{"compound": "WAl5", "space_group": "P6322", "method": "LAK", "mean atomic volume [Å³/atom]": 15.1}
{"compound": "La2Ba2CuO6", "space_group": "I4/mmm", "method": "MACE-MPA-0 (machine-learned potential)", "mean atomic volume [Å³/atom]": 17.3}
{"compound": "Ni", "space_group": "Im-3m", "method": "DFT (PBEsol)", "mean atomic volume [Å³/atom]": 10.5, "measured": "Ni (Fm-3m): volume = 10.94 Å³/atom (diffraction)"}
{"compound": "PdNi3Ge4", "space_group": "Pm", "method": "DFT (PBEsol)", "mean atomic volume [Å³/atom]": 13.8}
{"compound": "elpasolite Cs2NaYCl6", "method": "DFT (PBEsol)", "mean atomic volume [Å³/atom]": 30.1, "measured": "volume = 30.97 Å³/atom (diffraction)"}
{"compound": "LuAuSn", "space_group": "F-43m", "method": "MACE-MPA-0 (machine-learned potential)", "mean atomic volume [Å³/atom]": 24.4, "measured": "volume = 23.58 Å³/atom (diffraction)"}
{"compound": "ordered In0.5Ga0.25Al0.25N", "space_group": "Cm", "system": "+2.25% [100] uniaxial strain", "method": "DFT (PBE)", "mean atomic volume [Å³/atom]": 13.6}
{"compound": "SmNiFeGa2", "space_group": "I-4m2", "method": "MACE-MPA-0 (machine-learned potential)", "remark": "not the ground state", "mean atomic volume [Å³/atom]": 17.3}
{"compound": "SbGaSe2Te", "space_group": "Cm", "method": "PBE+D3(BJ)", "mean atomic volume [Å³/atom]": 25.5}
{"compound": "AgCuSn", "space_group": "I4/mmm", "system": "+1% [110] uniaxial strain", "method": "PET-MAD-S 1.6 (machine-learned potential)", "mean atomic volume [Å³/atom]": 18.5}
{"compound": "ordered In0.5Ga0.5As0.5Sb0.5", "space_group": "Pmm2", "system": "ε_biax = +2.4% in the (001) plane", "method": "WC", "mean atomic volume [Å³/atom]": 29.0}
{"compound": "ordered Ga0.5Al0.5N", "space_group": "Pmc21", "method": "SevenNet-l3i5 (machine-learned potential)", "mean atomic volume [Å³/atom]": 11.2}
{"compound": "PbSi2CGe2", "space_group": "P3m1", "system": "-1.6% biaxial strain in the (0001) plane", "method": "r2SCAN+rVV10", "mean atomic volume [Å³/atom]": 18.1}
{"compound": "CuBiO2", "space_group": "P4mm", "method": "MACE-MPA-0 (machine-learned potential)", "mean atomic volume [Å³/atom]": 15.4}
{"compound": "Ta2NbVO10", "space_group": "Pm", "system": "+1% biaxial strain in the (100) plane", "method": "DFT (r2SCAN)", "mean atomic volume [Å³/atom]": 13.6}
{"compound": "Cs2V2Bi2O7", "space_group": "Imm2", "method": "PBE+U", "mean atomic volume [Å³/atom]": 24.2}